trigonal ordered InSe0.75S0.25 [P3m1, #156]; PET-OMat-S+D3(BJ) (machine-learned potential); elastic constant C44 9.52 GPa
rhombohedral ordered LiTa0.5Nb0.5O3 [R-3, #148], P = 12 GPa; DFT-PBE; mean electron effective mass 0.66 m_e
HfTiIr4 [F-43m]; PET-MAD-S 1.6 (machine-learned potential); lowest optical phonon at the zone centre (negative if imaginary) -107.8 cm⁻¹
trigonal Al2Ga2N3Sb [P3m1, #156]; SCAN; density of states within about 0.2 eV of the Fermi level 0.155 states/eV per atom
rhombohedral ordered Sn0.5Ge0.125Si0.375 [R3m, #160]; PET-OMat-S (machine-learned potential); formation energy 0.19 eV/atom
monoclinic Bi3LiNa2S6 [P2/m, #10]; DFT-PBE; formation energy -0.66 eV/atom
MgCo3O4 [P3m1]; DFT-PBEsol; volume 11.2 Å³/atom
TaCrN2 [P3m1], spins alternating (10-11) planes; DFT-PBEsol (remark: doubtful); largest spin moment on one atom 0.000 μB
MoSeTe, sheet; DFT-PBE (remark: doubtful); electron affinity 3.49 eV
trigonal ordered Ge0.75Si0.25 [P3m1, #156], +1.5% (0001) biaxial strain; GFN1-xTB (tight binding) (remark: without LO-TO splitting); highest zone-center phonon frequency 309 cm-1
Ga3ScO6 [R3]; DFT-PBE; hole mass (harmonic mean over directions) 1.978 m_e
orthorhombic Ti3Pb2BaO9 [Cmmm, #65]; MACE-MPA-0 (machine-learned potential); lowest optical phonon at the zone centre (negative if imaginary) -191.9 cm⁻¹
rhombohedral SnCo4Mn2Sb [R-3m, #166]; PET-OMat-S (machine-learned potential); shear modulus (Hill average) 79.87 GPa; Young's modulus (Hill average) 207.0 GPa; elastic constant C11 293.9 GPa; elastic constant C12 115.6 GPa; elastic constant C13 95.96 GPa; elastic constant C33 317.1 GPa
monoclinic NiPdGeSi [P2_1/m, #11]; CHGNet 0.3.0 (machine-learned potential) (remark: doubtful: it relaxed to a cell whose proportions differ from the given one's by over 8%); volume 14.7 Å³/atom
monoclinic ordered Sn0.75Ge0.25O2 [C2/m, #12], uniaxial [010] strain of -1.6%; DFT-PBE; hole mass (harmonic mean over directions) 1.558 m_e
GaAl2N3 [Cm], Cm order with 39% unlike pairs; DFT-r2SCAN; calculated smallest direct gap 3.841 eV; vs expt.: GaAl2N3 (alloy, P63mc): band gap = 4.87 eV (film, optical transmittance and reflectance)